Calculated properties

Task: estimate the HSE06 result for HfSi29N40 (Pm).
Answer: calculated band-gap energy (incl. SOC) 5.07 eV

Q: What does r²SCAN+rVV10 give for a (100)-oriented AuIn32As7P24 surface (Cmm2)?
A: The surface energy γ is 0.79 J m⁻².

Q: What does r²SCAN give for Hf8C5 (R-3m)?
A: The elastic shear modulus is 115 GPa and the Young's modulus of elasticity is 283 GPa.

Q: What does r²SCAN give for a (010)-oriented YAl3N4 surface (Cm)?
A: The surface energy γ is 1.22 J m⁻².

Q: What does r²SCAN give for the (121) surface of MnCo4 (I4/m)?
A: The H2O adsorption energy ΔE_ads in the molecular state from r2SCAN is -0.67 eV.

Task: estimate the PBEsol result for Zr2Co (I4/mcm).
Answer: ρ 7.57 g/cm^3, E_compound − E_competing phases 0 meV per atom and electronic DOS g(EF) 1.33 per eV per atom

Task: estimate the r²SCAN result for CuCdGaS3 (P-4).
Answer: elastic shear modulus 28 GPa and Young's modulus of elasticity 75 GPa

Task: estimate the HSE06 result for CaTl2P2 (P63/mmc).
Answer: ρ 6.53 g/cm^3 and E_compound − E_competing phases 131 meV per atom

Q: What does r²SCAN+rVV10 give for CuGa11Se30 (P1)?
A: The elastic shear modulus is 13 GPa and the Young's modulus of elasticity is 33 GPa.

Q: What does PBEsol give for a (40-3)-oriented Ti10O13 surface (C2/m)?
A: The surface energy γ is 1.18 J m⁻².

Q: What does r²SCAN give for barium yttrium oxide (Pnma)?
A: The K0 is 125 GPa.

Q: What does HSE06 give for Li3BS3 (Pnma)?
A: The V/N is 18.1 Å³ per atom.
Experiment gives Li3BS3 (Pnma) a volume of 18.05 Å³/atom (293 K, diffraction).